NiYSb (F-43m)
functional: HSE06+D3
lattice parameter along the a axis: 6.210 angstrom
expt.: a = 6.312 Å (diffraction)